First-principles data

Crystal  Symmetry  experiment  Functional  Remark  Result
BaSr2GaO4F  I4/mcm  -  r²SCAN  -  slope of E_g versus pressure 81.0 meV/GPa; calculated volume deformation potential of the band gap a_V -7.76 eV; calculated rate of change of the minimum vertical gap with the natural logarithm of volume -7.09 eV; inverse volume compressibility 95.8 GPa
YNb₃(PO₄)₆  R3, no. 146  -  r²SCAN  -  slope of E_g versus pressure 54.3 meV/GPa; calculated volume deformation potential of the band gap a_V -2.96 eV; calculated rate of change of the minimum vertical gap with the natural logarithm of volume -3.37 eV; inverse volume compressibility 54.6 GPa
antiperovskite Li3OBr  Pm-3m  -  r²SCAN  -  slope of E_g versus pressure 23.2 meV/GPa; calculated volume deformation potential of the band gap a_V -1.24 eV; calculated rate of change of the minimum vertical gap with the natural logarithm of volume -1.24 eV; inverse volume compressibility 53.3 GPa
CsErZnSe₃  Cmcm, no. 63  -  r²SCAN+rVV10  4f levels left out  slope of E_g versus pressure -69.8 meV/GPa; calculated volume deformation potential of the band gap a_V 2.01 eV; calculated rate of change of the minimum vertical gap with the natural logarithm of volume 0.25 eV; inverse volume compressibility 28.9 GPa
gallium sesquiselenide  P6₁22, no. 178  Ga2Se3 (Cc): bulk modulus 51 GPa (powder, high-pressure X-ray diffraction)  r²SCAN+rVV10  -  slope of E_g versus pressure 102 meV/GPa; calculated volume deformation potential of the band gap a_V -3.76 eV; calculated rate of change of the minimum vertical gap with the natural logarithm of volume -3.76 eV; inverse volume compressibility 36.9 GPa
Tl₂SrCr₂O₈  R3̄m, no. 166  -  r²SCAN  -  slope of E_g versus pressure -153 meV/GPa; calculated volume deformation potential of the band gap a_V 6.15 eV; calculated rate of change of the minimum vertical gap with the natural logarithm of volume 5.97 eV; inverse volume compressibility 40.1 GPa
Ba₄VN₄  P1̄, no. 2  -  r²SCAN  -  slope of E_g versus pressure 68.2 meV/GPa; calculated volume deformation potential of the band gap a_V -2.16 eV; calculated rate of change of the minimum vertical gap with the natural logarithm of volume -1.41 eV; inverse volume compressibility 31.7 GPa
CaGaSbO₅  C2/c, no. 15  -  r²SCAN  -  slope of E_g versus pressure 70.3 meV/GPa; calculated volume deformation potential of the band gap a_V -7.37 eV; calculated rate of change of the minimum vertical gap with the natural logarithm of volume -7.37 eV; inverse volume compressibility 105 GPa
BaAsN  P6̄m2, no. 187  -  r²SCAN+rVV10  -  slope of E_g versus pressure -16.0 meV/GPa; calculated volume deformation potential of the band gap a_V 0.65 eV; calculated rate of change of the minimum vertical gap with the natural logarithm of volume -0.20 eV; inverse volume compressibility 40.8 GPa
MgMnN₂  R3̄m, no. 166  -  r²SCAN  -  slope of E_g versus pressure 4.8 meV/GPa; calculated volume deformation potential of the band gap a_V -1.04 eV; calculated rate of change of the minimum vertical gap with the natural logarithm of volume -1.12 eV; log-log slope of magnetic moment versus volume 0.53; inverse volume compressibility 218 GPa
Cr₂Ge₂O₇  C2/m, no. 12  -  r²SCAN+U  -  slope of E_g versus pressure 9.4 meV/GPa; calculated volume deformation potential of the band gap a_V -1.63 eV; calculated rate of change of the minimum vertical gap with the natural logarithm of volume -1.79 eV; log-log slope of magnetic moment versus volume 0.19; inverse volume compressibility 174 GPa
monoclinic bismuth manganese trioxide  C2/c, no. 15  -  r²SCAN+U  -  slope of E_g versus pressure -59.9 meV/GPa; calculated volume deformation potential of the band gap a_V 6.06 eV; calculated rate of change of the minimum vertical gap with the natural logarithm of volume 5.71 eV; log-log slope of magnetic moment versus volume 0.14; inverse volume compressibility 101 GPa